When Nb₇Cr (I4/mmm, tetragonal) is calculated with HSEsol, the near-Fermi-level density of states (DOS, window half-width ≈ 0.2 eV) is 1.046 states/eV per atom. We ran r2SCAN on Y₃Pt₂Hg₃ (P6̄2m, hexagonal) and found that its theoretical density is 11.40 g cm⁻³, its mean nearest-neighbour distance is 2.958 Å, its cell parameter a is 7.643 Å, its c-axis length is 3.623 Å and its average distance from the Hg site to its 12 nearest neighbors is 3.260 Å. When Lu₂AsTe (P3m1, trigonal) is calculated with r²SCAN+SOC, the near-Fermi-level density of states (DOS, window half-width ≈ 0.4 eV) is 0.374 states/eV per atom. When Ga6N2P3As (Cm) is calculated with r2SCAN, the theoretical density is 4.915 g cm⁻³, the mean nearest-neighbour distance is 2.133 Å, the cell parameter a is 6.321 Å, the unit-cell edge length b is 10.98 Å, the c-axis length is 6.330 Å and the β angle of the conventional unit cell is 109.1 °. We ran LDA on Nb₂MnFeIr₂Al₂ (P4̄m2, tetragonal) (biaxial ε∥ = -0.75%, (001) plane) and found that its magnetization M is 0.10 μ_B/atom. We ran HSE06 on HfCrRuAl (F-43m) and found that its highest spin moment of any atom is 3.384 μ_B. When Ti₅Mo₄Al (P4/mmm, tetragonal) is calculated with r2SCAN, the theoretical density is 6.798 g cm⁻³, the mean nearest-neighbour distance is 2.715 Å, the cell parameter a is 3.204 Å, the c-axis length is 15.47 Å and the average distance from the Mo site to its 14 nearest neighbors is 2.918 Å. We ran B3LYP on CuBC₄N₄ (P4̄3m, cubic) and found that its calculated E_gap is 5.08 eV. When Mg2Pt9Ru (P4/mmm) is calculated with MS-B86bl, the volume per atom is 14.8 A^3/atom. When U₄ReOsAl₆ (P3̄m1, trigonal) is calculated with PBEsol, the calculated E_gap is 0.00 eV. We ran PBEsol on alpha-AgGaO₂ (uniaxial strain ε = +0.8% along [0001]) and found that its volume per atom is 12.0 A^3/atom. Measurements on unstrained AgGaO2 (Pna21) find a volume of 13.59 Å³/atom (293 K, diffraction). We ran PBEsol on LaLuCu2Ni2 (P-3m1) (on the lattice of LaScCu2Ni2) and found that its near-Fermi-level density of states (DOS, window half-width ≈ 0.2 eV) is 0.608 states/eV per atom.